Within DFT-PBEsol, W₆BaO₁₈ [#183] (-1.5% biaxial strain in the (0001) plane) is found to have an electronic density of states near the Fermi level (within about 0.4 eV) of 0.151 states/eV per atom and a direction-averaged in-plane stress σip (positive for tension) of -7.087 GPa.
ScHf2TaO8 [I-4] was studied in DFT-PBEsol, where its electron effective mass m* equals 1.70 m0.
PdFe₂Ru [#123] (at 4 GPa) was studied in DFT-PBEsol (remark: doubtful), where its volumetric strain equals -1.989 %.
Within GW (G0W0 from PBE), rutile hafnium oxide is found to have a calculated direct band gap of 5.690 eV. In experiments on HfO2 (monoclinic, P21/c), the smallest direct gap is 5.61 eV (powder, 300 K, diffuse reflectance).
HfZrO₄ [#119] (on the lattice of ZrTiO4) was studied in DFT-PBE, where its static dielectric constant equals 13. Measurements on Hf0.5Zr0.5O2 (ferroelectric orthorhombic, Pca21) find a static permittivity of 40 (film, 10 nm, C-V measurement).
VTi₂HfSi₄ [#25] was studied in DFT-PBEsol, where its average volume per atom equals 15 Å^3/atom.
Within DFT-PBEsol, In2AlP3 [Imm2] (remark: without LO-TO splitting) is found to have a top zone-centre optical mode of 418 cm⁻¹.
In₃Ni₂ [#164] (at 6 GPa) was studied in DFT-PBEsol, where its lattice parameter along the a axis equals 4.283 Å, its c-axis lattice parameter equals 5.199 Å, its mass density equals 9.284 g cm⁻³, its mean NN distance equals 2.581 Å, its d_min(Ni–first shell) equals 2.581 Å and its maximum distance from Ni to its first-shell neighbors equals 2.881 Å. When In3Ni2 (P-3m1) at ambient pressure is measured, a = 4.387, c = 5.295 Å (diffraction).
Within DFT-PBE, Ge₃Si₃N₈ [#5] is found to have an electron effective mass m* of 0.34 m0.
Within DFT-PBEsol, PtRuMn₂As₂ [#31] is found to have an average volume per atom of 14 Å^3/atom.
Within SevenNet-0 (machine-learned potential), ZrHf₂Mg [#25] (remark: without LO-TO splitting) is found to have a top zone-centre optical mode of 203 cm⁻¹.
Within DFT-r2SCAN, B2 AgCd (remark: doubtful) is found to have a mean Fermi velocity ⟨vF⟩ of 15.11 10⁵ m/s.
GaIn₅As₂P₄ [#1] (-3% uniaxial strain along [010]) was studied in DFT-PBEsol, where its average volume per atom equals 25 Å^3/atom.
CuMgP [#62] was studied in DFT (LDA), where its average volume per atom equals 14 Å^3/atom.
Cd₂TeSe [#115] (-4.5% biaxial strain in the (001) plane, other dimensions held) was studied in DFT-PBE, where its strain energy equals 41.06 meV per atom and its direction-averaged in-plane stress σip (positive for tension) equals -4.818 GPa.
Within DFT-r2SCAN, magnesium oxide [#225] (at 9 GPa) is found to have an average volume per atom of 9 Å^3/atom. In experiments on MgO (Fm-3m) at ambient pressure, the volume is 9.34 Å³/atom (300 K, diffraction).
BiPb₂GaO₆ [#225] was studied in DFT-PBE (remark: without LO-TO splitting), where its top zone-centre optical mode equals 653 cm⁻¹.
Within DFT-PBEsol, W₃Nb₂C₂N₃ [#187] is found to have an electronic density of states near the Fermi level (within about 0.2 eV) of 0.261 states/eV per atom.
Within DFT-r2SCAN, SnSiO₄ [#3] is found to have a directionally averaged hole effective mass (harmonic mean) of 5.491 m0.
Ni₃Pd₃PtFe [#115] was studied in DFT-PBE, where its electronic density of states near the Fermi level (within about 0.2 eV) equals 1.257 states/eV per atom, its spin polarisation near the Fermi level equals -68.15 % and its largest local magnetic moment (spin contribution) equals 3.149 Bohr magnetons.
InGaSSe [P3m1] (-2.4% biaxial strain in the (0001) plane) was studied in MACE-MPA-0+D3(BJ) (machine-learned potential), where its strain energy equals 9.796 meV per atom and its direction-averaged in-plane stress σip (positive for tension) equals -2.629 GPa.
Within PBE+D3(BJ), MoWS₃Se [#156] (-3% uniaxial strain along [0001]) is found to have a lowest q = 0 optical phonon frequency ν_opt (minus sign if imaginary) of 40.43 cm⁻¹.
Al₂BiScO₆ [#146] (+1.6% uniaxial strain along [1-100]) was studied in PET-MAD-S 1.6+D3(BJ) (machine-learned potential), where its strain energy equals 2.381 meV per atom and its tension-positive uniaxial stress equals 4.581 GPa.
WTaS₄ [#187] (+2% biaxial strain in the (0001) plane) was studied in PBE+D3(BJ), where its average volume per atom equals 19 Å^3/atom.